Simulation summary

r2SCAN+U+V run on CuCrF6 [R-3], element: Cu finished: average Hubbard interaction ⟨U⟩ by the linear-response (LR) method at the r2SCAN level = 5.95 eV, mean linear-response V (metal–ligand, r2SCAN) = 0.91 eV
r2SCAN meta-GGA run on Bi2ThO4Se [P4/mmm] finished: net magnetic moment μ = 0.0 Bohr magnetons per atom
r2SCAN meta-GGA run on Pd3Ge [I4/mcm] finished: formation enthalpy = -0.4 eV/atom
r2SCAN+rVV10 run on Ba2ClF3 [P4mm] finished: ρ = 4.87 g cm⁻³, ΔE vs. competing phases = 96 meV/atom, E_coh = 5.28 eV/atom
r2SCAN meta-GGA run on Ba2Mn4AsP3 [P4mm] finished: largest site-resolved magnetic moment = 3.77 Bohr magnetons, magnetization = 0.00 T, FM stabilisation energy against the most favourable competing order = -492 meV per magnetic atom
HSE06 hybrid DFT run on Cs2TlSbCl6 [C2/m] finished: computed E_gap = 2.4 eV
r2SCAN meta-GGA run on GdSeF [P4/nmm] finished: ρ = 7.71 g cm⁻³, ΔE vs. competing phases = -5 meV/atom, E_coh = 5.63 eV/atom
r2SCAN meta-GGA run on Ti3P [Pm-3n] finished: formation enthalpy = -0.6 eV/atom
DFT (PBE) run on EuSe2 [I4/mcm] finished: ρ = 6.56 g cm⁻³, ΔE vs. competing phases = 46 meV/atom, E_coh = 3.76 eV/atom, N(E_F) = 0.39 per eV per atom
r2SCAN meta-GGA run on TaFe3 [P4/mmm] finished: net magnetic moment μ = 1.2 Bohr magnetons per atom
r2SCAN+rVV10 run on Mn5FeAl2 [P-4m2] finished: noncollinear stabilization energy relative to the most stable collinear configuration = 44.5 meV per magnetic atom, non-collinear energy gain ΔE at fixed cell and atomic positions = 37.0 meV per magnetic atom, stabilisation energy of non-coplanar magnetic order with respect to the lowest-energy planar or collinear order = 0.0 meV per magnetic atom, energy lowering from the trial's own spin structure to the most stable one found, whether collinear or non-collinear = 44.5 meV per magnetic atom, relative spin angle θ for the closest neighbors that are not collinear = 154 degrees, net magnetic moment per magnetic atom with unconstrained spin directions = 0.65 Bohr magnetons
HSE06 hybrid DFT run on Sr5Sm2O8 [P-3m1] (remark: 4f levels left out) finished: computed lowest direct bandgap = 5.03 eV
r2SCAN+rVV10 run on CaSi2O2(OH)6 [P1] finished: formation enthalpy = -2.0 eV/atom
r2SCAN meta-GGA run on Na3AlF6 [Fm-3m] finished: mean atomic volume = 12 Å3/atom [observed: Na3AlF6 (P21/c): volume = 11.72 Å³/atom (diffraction)]
r2SCAN meta-GGA run on orthorhombic Ca2Si finished: net magnetic moment μ = 0.0 Bohr magnetons per atom
DFT (PBE) run on CaLaSbBr2 [P2_1/m] finished: ρ = 4.09 g cm⁻³, ΔE vs. competing phases = 87 meV/atom, E_coh = 3.98 eV/atom
r2SCAN+U run on Na3CuFe2O6 [C2/m] finished: largest site-resolved magnetic moment = 4.00 Bohr magnetons, FM stabilisation energy against the most favourable competing order = -6 meV per magnetic atom
r2SCAN+U fit to orders run on K2Ni2CoF9 [P4/nmm] finished: magnon bandwidth from energy mapping = 119 meV, Curie-Weiss temperature from energy mapping = -409 K, magnon velocity from energy mapping = 19.1 km s⁻¹, mean-field Néel temperature T_N from energy mapping = 441 K
r2SCAN meta-GGA run on C15 ScAl2 [Fd-3m] finished: net magnetic moment μ = 0.0 Bohr magnetons per atom
an independent-particle absorption spectrum (r2SCAN+rVV10, shifted to HSE06's gap) run on BiGaO3 [Cm], gap: HSE06, wavelength: 589, thickness: 500 finished: V-number = 23.1
HSEsol run on Cu2Mg2Se2S [R3m] finished: mean atomic volume = 17 Å3/atom
r2SCAN+U run on Ba4Co6O13 [I-43m] finished: mean atomic volume = 18 Å3/atom
r2SCAN+U run on FeGaIrO6 [Cmmm] finished: formation enthalpy = -1.4 eV/atom
r2SCAN+U run on LiNiO2 [P2_1/c] finished: net magnetic moment μ = 0.0 Bohr magnetons per atom
r2SCAN meta-GGA run on CoAsTe [Pbca] finished: ρ = 7.90 g cm⁻³, ΔE vs. competing phases = 1 meV/atom, E_coh = 3.51 eV/atom
DFT (PBE) run on ZrSiS [P4/nmm] finished: ρ = 4.89 g cm⁻³, ΔE vs. competing phases = -90 meV/atom, E_coh = 5.84 eV/atom, N(E_F) = 0.14 per eV per atom [observed: density = 4.96 g/cm³ (tetragonal, calculated from X-ray cell)]
a fit to the RPA's screening (on r2SCAN's bands) run on Sr3CdBr8 [R-3m] finished: screening parameter μ = 1.20 Å⁻¹
DFT (PBE) run on C14 TmOs2 finished: mean atomic volume = 18 Å3/atom
HSE06 hybrid DFT run on CuSi2P3 [Imm2] finished: computed E_gap = 0.3 eV
DFT (PBE) run on Sr2LuRuO6 [P21/c] finished: computed E_gap = 0.4 eV
r2SCAN+rVV10 run on SnGeTe2 [R3m] finished: formation enthalpy = -0.1 eV/atom
r2SCAN+rVV10 run on K4CuAlTe4 [I222] finished: formation enthalpy = -1.0 eV/atom